Computed values

Compound; Space group; System; Functional; Remark; Result; lab value
Hg2SnSiP4; I-4; electrons; HSE06 + spin-orbit coupling; -; "maximum PF/τ at room temperature 3.5 ×10¹⁰ W/(m K² s); maximum PF/τ at 600 K 14 ×10¹⁰ W/(m K² s); maximum PF/τ at 900 K 30 ×10¹⁰ W/(m K² s)"; -
triclinic Ti3HfO8; P-1; Hf 4f core level, reference: hafnium, in space group 194; r2SCAN meta-GGA; -; "binding energy with respect to the top of the valence band 13.80 eV; shift in binding energy -0.40 eV; core-level binding energy shift due to initial-state effects -2.12 eV; final-state relaxation component of ΔBE 1.72 eV"; -
orthorhombic K3B3O4(OH)4·2H2O; Cmc21; -; r2SCAN meta-GGA; -; "NLO coefficient d_powder 0.33 pm/V; maximum SHG coefficient d for parallel pump and harmonic polarizations 0.63 pm/V; Miller coefficient 0.142 pm/V"; -
monoclinic Sc2Ag2GeO6; C2/m; -; r2SCAN meta-GGA; -; "√⟨u²⟩ per Cartesian component for Ag at 0 K 0.045 Å; √⟨u²⟩ per Cartesian component for Sc at 0 K 0.044 Å; √⟨u²⟩ per Cartesian component for Ge at 0 K 0.035 Å; √⟨u²⟩ per Cartesian component for O at 0 K 0.053 Å"; -
AlCr2C MAX phase; P63/mmc; -; r2SCAN meta-GGA; -; "average phonon frequency of the Cr atoms 275 cm-1; average phonon frequency of the Al atoms 280 cm-1; average phonon frequency of the C atoms 609 cm-1"; -
Rb2CuBr2Cl2; Cmce; at 300 K; r2SCAN+rVV10; -; "phonon thermal conductivity 0.83 W/m-K; kL (no isotope scattering) 0.83 W/m-K; lattice contribution to the thermal conductivity with 100 nm grains 0.71 W/m-K; lattice component of thermal diffusivity 0.61 mm²/s; volumetric specific heat at constant volume 1.36 MJ/(m³ K); specific-heat-weighted anharmonic phonon linewidth in percent of frequency 5.5"; -
orthorhombic V3B4; Immm; -; r2SCAN meta-GGA; -; calculated E_gap 0.00 eV; -
trigonal In2Au3; P-3m1; -; r2SCAN meta-GGA; -; "slope of ω(P) for the highest-energy phonon 5.3 cm-1/GPa; Gruneisen parameter of the highest phonon mode 3.20; lowest Grüneisen parameter among modes from 50 cm-1 upward 1.6; B 91 GPa"; -
monoclinic Mo2CaBa3O9; C2; -; r2SCAN+U and HSE06; -; "elastic stiffness C44 75.0 GPa; elastic stiffness C55 78.0 GPa; elastic stiffness C66 70.0 GPa; elastic stiffness C15 -9.7 GPa; elastic stiffness C25 12.5 GPa; elastic stiffness C35 3.4 GPa"; -
orthorhombic Cu2C3N3H3I2; Cmc21; n-type carriers; HSE06 + spin-orbit coupling; -; "S at carrier concentration 1e+18 cm⁻³ and T = 900 K -760 μV/K; S at carrier concentration 1e+19 cm⁻³ and T = 900 K -562 μV/K; S at carrier concentration 1e+20 cm⁻³ and T = 900 K -363 μV/K; S at carrier concentration 1e+21 cm⁻³ and T = 900 K -166 μV/K"; -
monoclinic HgAg2GeSe3S; Cm; -; r2SCAN+rVV10; -; "linear strain along a (%) per 1% increase in volume 0.14; relative change in lattice constant b (%) for a volume expansion of 1% 0.41; Δc/c0 in percent at a ΔV/V0 of 1% 0.41"; -
orthorhombic SrBr2·H2O; Pnma; p-type transport; HSE06 + spin-orbit coupling; -; "S at carrier concentration 1e+18 cm⁻³ and T = 300 K 542 μV/K; S at carrier concentration 1e+19 cm⁻³ and T = 300 K 346 μV/K; S at carrier concentration 1e+20 cm⁻³ and T = 300 K 167 μV/K; S at carrier concentration 1e+21 cm⁻³ and T = 300 K 55 μV/K"; -
AgSb2F12; P-1; -; r2SCAN+rVV10; without LO-TO splitting; highest phonon wavenumber at q = 0 (without LO–TO splitting) 700 cm-1; highest zone-centre phonon 718 cm⁻¹ (Raman spectroscopy)
hexagonal NiYP; P63/mmc; -; r2SCAN meta-GGA; -; "average phonon frequency of the Y atoms 142 cm-1; average phonon frequency of the Ni atoms 184 cm-1; average phonon frequency of the P atoms 290 cm-1"; -
orthorhombic BaTeF6; Fdd2; p-type transport; r2SCAN + spin-orbit coupling; The holes are so heavy that they may hop rather than move in bands, which the calculation assumes; "S at carrier concentration 1e+18 cm⁻³ and T = 300 K 768 μV/K; S at carrier concentration 1e+19 cm⁻³ and T = 300 K 570 μV/K; S at carrier concentration 1e+20 cm⁻³ and T = 300 K 371 μV/K; S at carrier concentration 1e+21 cm⁻³ and T = 300 K 171 μV/K"; -
monoclinic GaAgTeSe; Cc; n-type carriers; r2SCAN + spin-orbit coupling; The undoped crystal's own electrons and holes change the coefficient by 10 μV/K or more up to 10¹⁸ per cm³ at 900 K, and the second set's often at heavier doping and lower temperature too. Those values hang on the gap, and on giving electrons and holes the same relaxation time. r2SCAN usually makes a gap too narrow. HSE06 gives these bands a gap of 1.20 eV; "S at carrier concentration 1e+18 cm⁻³ and T = 900 K -336 μV/K; S at carrier concentration 1e+19 cm⁻³ and T = 900 K -170 μV/K; S at carrier concentration 1e+20 cm⁻³ and T = 900 K -71 μV/K"; -
monoclinic TiHfS4; C2/m; p-type transport; r2SCAN + spin-orbit coupling; The undoped crystal's own electrons and holes change the coefficient by 10 μV/K or more up to 10¹⁸ per cm³ at 600 K and up to 10¹⁹ at 900 K, and the second set's often at heavier doping and lower temperature too. Those values hang on the gap, and on giving electrons and holes the same relaxation time. r2SCAN usually makes a gap too narrow. HSE06 gives these bands a gap of 1.09 eV; "S at carrier concentration 1e+18 cm⁻³ and T = 300 K 584 μV/K; S at carrier concentration 1e+19 cm⁻³ and T = 300 K 386 μV/K; S at carrier concentration 1e+20 cm⁻³ and T = 300 K 190 μV/K; S at carrier concentration 1e+21 cm⁻³ and T = 300 K 53 μV/K"; -
orthorhombic Ga4Ca3O9; Cmm2; -; r2SCAN meta-GGA; -; "convex hull distance ΔE_hull 0.0 meV/atom; cohesive energy of the solid 5.27 eV per atom; theoretical density 4.24 g/cm3"; -
orthorhombic VSrTlO4; P212121; at T = 300 K; r2SCAN meta-GGA; -; "lattice contribution to the thermal conductivity parallel to a 0.91 W/m-K; b-direction phonon thermal conductivity kph 0.94 W/m-K; κph ∥ c 0.82 W/m-K"; -
monoclinic CoGe; -; -; r2SCAN meta-GGA; -; ħω_max 48 meV; -
cubic InIrZrMg; F-43m; -; HSE06 hybrid DFT; -; "ε_inf 17.4; index of refraction 4.17; linear birefringence 0.000; reflectivity below the band gap 0.376; electronic polarizability 14.5 Å³ per formula unit"; -
WMo2Te6; P3m1; electrons; r2SCAN + spin-orbit coupling; The undoped crystal's own electrons and holes change the coefficient by 10 μV/K or more up to 10¹⁸ per cm³ at 600 K and up to 10¹⁹ at 900 K, and the second set's often at heavier doping and lower temperature too. Those values hang on the gap, and on giving electrons and holes the same relaxation time. r2SCAN usually makes a gap too narrow. HSE06 gives these bands a gap of 0.87 eV; "S at carrier concentration 1e+18 cm⁻³ and T = 900 K -108 μV/K; S at carrier concentration 1e+19 cm⁻³ and T = 900 K -458 μV/K; S at carrier concentration 1e+20 cm⁻³ and T = 900 K -350 μV/K; S at carrier concentration 1e+21 cm⁻³ and T = 900 K -162 μV/K"; -
tetragonal Sn3O4; P42/mbc; at T = 600 K; r2SCAN meta-GGA; -; "upper cut-off frequency enclosing 50% of the integrated spectral thermal conductivity κ(ω) for 100 nm grains 45 cm-1; upper cut-off frequency enclosing 90% of the integrated spectral thermal conductivity κ(ω) for 100 nm grains 232 cm-1"; -
RbLiBr2; Cmcm; -; r2SCAN+rVV10; -; cell volume per atom 30.6 Å3/atom; volume 31.56 Å³/atom (diffraction)